Computed values

L10 PtZn [P4/mmm] | optB88-vdW | atomic volume: 15 A^3/atom [lab value: volume 14.40 Å³/atom (diffraction)]
La1 Rb1 S2 [R-3m, #166], lattice parameters set to KLaS2 values | TASK | average electron effective mass: 0.71 m_e
Al1 Ba1 H1 Si1 [P3m1, #156] | rev-vdW-DF2 | average electron effective mass: 0.30 m_e
Al1 Nb1 Pt1 Ru1 [P4mm, #99] | DFT-PBEsol | lattice parameter a: 2.898 Å | unit cell dimension c: 6.994 Å | mass per unit volume: 11.76 g/cc | mean nearest-neighbour distance: 2.611 Å